Simulation summary

PBEsol gives cubic perovskite KMnF3 in Pm-3m an isotropic shear modulus μ (Hill approximation) of 28.22 GPa, a Young's modulus E in the Hill approximation of 74.90 GPa, a C11 of 128.8 GPa, a C12 of 44.03 GPa, a C44 of 21.37 GPa and a highest spin moment of any atom of 4.584 μ_B. In the lab, it shows a shear modulus of 30.96 GPa (cubic perovskite, 298 K, Hill average of single-crystal elastic constants, ultrasonic pulse), a C11 of 114.6 GPa (perovskite, single crystal, 298 K, Brillouin light scattering), a C12 of 40.5 GPa (cubic, single crystal, Brillouin scattering), a C44 of 25.6 GPa (perovskite, single crystal, 298 K, Brillouin light scattering) and an ordered moment of 5.1 μB (perovskite, for Mn, neutron diffraction).

PET-OMat-S (machine-learned potential) predicts that InGaAlAs3 in Pm has a V/N of 25.5 A^3/atom.

PBE predicts that the point defect Ge_{As} in GaAs (1 out of 16) has a cell parameter a of 5.746 Å, a doped-site bond distance d_avg, averaged over the 4 nearest neighbours of 2.451 Å and a ΔV_atom/V_atom of 0.100 %.

HSE06@PBE gives the point defect V_{O}^{0} in c-In2O3 (40-atom supercell) a calculated largest eigenvalue gap in the neighborhood of the Fermi level of 1.520 eV and a calculated occupied-unoccupied gap of 1.520 eV. Experimentally, undoped In2O3 (cubic bixbyite, Ia-3) has a band gap of 2.7 eV (single crystal, photoemission).

PBE gives CoAuSi4 in No. 166 a V/N of 15.3 A^3/atom.

HSE06 gives a (11-20) film of NaCrSe2 (about 8 Å thick (on the ordered crystal's own axes), with Ag for the outermost Na) an IP of 5.70 eV.

PBE predicts that BaCo2AsPO8 in No. 146 has a highest spin moment of any atom of 2.587 μ_B and an energy relative to the composition-weighted average of BaCo2As2O8 and BaCo2P2O8 in their R-3 forms of 2.606 meV/atom.

PBE gives alpha-NaS(10-10) in No. 189 (t_film = 11.0 Å) an electron affinity χ of 3.45 eV.

PBEsol gives YSc2N3 in No. 71 a cell parameter a of 3.247 Å, a lattice parameter b of 4.625 Å and a lattice constant c of 9.766 Å.

LDA predicts that InSb has a V/N of 33.7 A^3/atom. In the lab, it shows a volume of 33.98 Å³/atom (diffraction).

HSE06@PBE gives ordered Mg0.5Zn0.5O in No. 166 a calculated band gap of 4.46 eV. Experimentally, Mg0.5Zn0.5O (alloy) has a band gap of 4.5 eV (film).

PBEsol predicts that the (110) surface of CsCl-type RuSi in Pm-3m (6.2 Å film) has an electronic DOS in a window of about ±0.2 eV centered on the Fermi energy of 0.521 states/eV per atom.

PBEsol gives NbVO5 in No. 8 a V/N of 13.0 A^3/atom.

PBEsol predicts that a (110)-oriented slab of ThSiO4 (thickness t ≈ 13 Å) has a cell parameter a of 6.302 Å, a lattice parameter b of 10.08 Å, a mean NN distance of 1.758 Å and a thickness d from the bottommost to the topmost atom of 11.90 Å.

PBE predicts that monoclinic Cu2GeS3(010) (t_film = 11.3 Å) has a surface energy of 0.37 J/m^2.

PW91 predicts that the (010) surface of GaAlS3 in Cc (6.4 Å film) has a calculated direct band gap of 2.160 eV.